With DFT (PBEsol), we obtain for InGaAl4P6 in C222 (-0.75% uniaxial strain along [010]) a volume per atom of 21.1 Å³ per atom.
With DFT (PBEsol), we obtain for ordered AlP$_{0.5}$As$_{0.5}$ in P3m1 (-2% uniaxial strain parallel to [0001]) a strain energy of 4.094 meV/atom and an applied uniaxial stress (σ > 0 for tension) of -2.915 GPa.
Calculations on TiTaNb2Ru8 in R3m with r2SCAN meta-GGA yield a density of states N(E) averaged over approximately E$_F$ ± 0.4 eV of 1.134 states/eV per atom.
With DFT (PBEsol), we obtain for Li2VGaO4 in P2/m a net spin moment of 0.25 Bohr magnetons per atom.
With DFT-LDA, we obtain for ordered TlCl$_{0.5}$Br$_{0.5}$ in P4mm a hole effective mass m$_h$* harmonically averaged over directions of 0.270 m_e, a shear modulus (VRH average) of 16.10 GPa, a Young's modulus (Voigt–Reuss–Hill average) of 42.76 GPa, an elastic stiffness coefficient c$_{11}$ of 60.19 GPa and an elastic stiffness coefficient c$_{12}$ of 32.07 GPa.
Calculations on Ti$_2$Se in P$\bar{3}$m1 with DFT (PBEsol) yield a calculated E$_{gap}$ of 0.00 eV.
Calculations on cubic perovskite TlNiF$_3$ with r2SCAN meta-GGA yield a volume per atom of 13.5 Å³ per atom.
With PET-MAD-S 1.6 (machine-learned potential), we obtain for MoGeC2 in P3m1 (+4.5% uniaxial strain along [0001]) a volume per atom of 12.6 Å³ per atom.
With PBE+U, we obtain for Li$_2$MnV$_3$O$_{10}$ in Pm a volume per atom of 12.6 Å³ per atom.
With DFT-LDA, we obtain for blue gold (AuIn$_2$) an elastic stiffness coefficient c$_{44}$ of 25.94 GPa, a Poisson's ratio (Hill) of 0.377, a polycrystalline longitudinal sound velocity of 3.349 km s⁻¹, a shear sound speed (polycrystalline) of 1.486 km s⁻¹ and a Debye temperature derived from elastic moduli of 176.8 K. Experiment gives it a Debye temperature of 187 K (CaF2 type, calorimetric, from 1.4-4.2 K heat capacity, low-temperature calorimetry).
Calculations on cubic Li$_3$Bi with DFT (PBEsol) yield a volume per atom of 18.7 Å³ per atom.
Calculations on Cd$_2$HgS$_3$ in Imm2 (biaxially strained by -1.5% in the (001) plane) with DFT (PBEsol) yield a strain energy of 1.674 meV/atom and an avg. in-plane stress (+ = tension) of -0.723 GPa.
With r2SCAN meta-GGA, we obtain for HgMnF$_5$ in P2$_1$/c a maximum atom-resolved spin moment of 3.750 μB.
Calculations on BaSrTi$_2$O$_6$ in Pmm2 with DFT (PBEsol) yield an a-axis lattice constant of 3.935 Å, a cell length b of 7.865 Å, a lattice constant c of 3.971 Å, a ρ of 5.630 g/cc and an average distance from each atom to its closest neighbor of 2.084 Å.
Calculations on LaYO3 in P3m1 (+2.4% biaxial strain in the (0001) plane) with TPSS yield a calculated E$_{gap}$ of 4.07 eV.
With HSE06+D3(BJ), we obtain for ZnV$_2$O$_6$ in C2 a calculated minimum direct band gap of 4.178 eV. Experimentally, ZnV2O6 (C2/m) has a smallest direct gap of 2.6 eV (powder, diffuse reflectance).
Calculations on TiWO$_5$ in I4mm with DFT (PBE) yield an E$_f$ of -2.45 eV/atom.
Calculations on ordered Ge$_{0.875}$Si$_{0.125}$ in C2/m (biaxially strained by -0.5% in the (001) plane) with Tersoff (force field) yield a strain energy of 0.632 meV/atom and an avg. in-plane stress (+ = tension) of -0.921 GPa.
Calculations on In$_6$P$_5$As in C222 (biaxially strained by -2.4% in the (001) plane) with HSE06@PBE yield a calculated E$_{gap}$ of 0.91 eV.
With DFT (PBE), we obtain for Ta in Im-3m a volume per atom of 18.3 Å³ per atom. Experimentally, Ta (Im-3m) has a volume of 18.06 Å³/atom (diffraction).
Calculations on PdAu in R$\bar{3}$m (-1.5% biaxial strain in (10$\bar{1}$0), no Poisson relaxation) with DFT (PBEsol) yield a density of states N(E) averaged over approximately E$_F$ ± 0.2 eV of 0.641 states/eV per atom, an average v$_F$ of 5.190 10⁵ m/s, a strain energy of 10.03 meV/atom and an avg. in-plane stress (+ = tension) of -7.055 GPa.
With r2SCAN meta-GGA, we obtain for TaNbO$_5$ in P2/m (biaxially strained by +1% in the (100) plane) a distance from O to its farthest first-shell neighbor of 2.079 Å and a relative change in the (100) interplanar spacing of -0.705 %.
Calculations on ordered Cd$_{0.75}$Zn$_{0.25}$S in Cm (under uniaxial strain of +2.4% in the [100] direction, other dimensions fixed) with PBE+D3(BJ) yield a calculated minimum direct band gap of 1.161 eV.
Calculations on LaTa$_3$O$_9$ in C2/m (+2% uniaxial strain parallel to [010]) with r2SCAN meta-GGA (remark: doubtful) yield a hole effective mass m$_h$* harmonically averaged over directions of 1.655 m_e.